First-principles data

Experimentally, Ti (P63/mmc) has a volume of 17.66 Å³/atom (diffraction). GGA-PBE predicts that fcc titanium has a V/N of 17.4 Å³ per atom. GGA-PBE gives Ti3NbSi2Pb2 (Pmmm) (under 16 GPa pressure) a V/N of 16.5 Å³ per atom. DFT-LDA gives TaNbP2 (P-6m2) a V/N of 15.3 Å³ per atom. Measurements on unstrained AlN (P63mc) find a volume of 10.43 Å³/atom (diffraction). MEAM (force field) predicts that wurtzite AlN (P63mc) (-1.6% uniaxial strain along [11-20]) has a V/N of 10.4 Å³ per atom. Experiment gives ZnTe (F-43m) a volume of 28.22 Å³/atom (diffraction). r²SCAN+D3(BJ) gives ZnTe (F-43m) a V/N of 27.8 Å³ per atom. MACE-MPA-0+D3(BJ) (machine-learned potential) predicts that In2GaAlO6 (Cm) (-2% biaxial strain in the (001) plane) has a V/N of 11.5 Å³ per atom. GGA-PBE gives MgRuP2 (R3m) (at 3 GPa) a V/N of 20.1 Å³ per atom. In experiments on unstrained ZrBr (R-3m), the volume is 24.86 Å³/atom (diffraction). PBE+D3(BJ) gives zirconium monobromide (R-3m) (+1.6% isotropic strain within the (0001) plane) a V/N of 25.2 Å³ per atom.